Computed values

Within PBE+U, HoFeO3 (Pnma, orthorhombic) is found to have a cell volume per atom of 11 A^3/atom. Measurements on it find a volume of 11.22 Å³/atom (diffraction).
Within LDA, ZnB12O14(OH)10 (P21/c, monoclinic) (remark: it relaxed far from the starting structure) is found to have a cell volume per atom of 8 A^3/atom. Measurements on it find a volume of 8.94 Å³/atom (296 K, diffraction).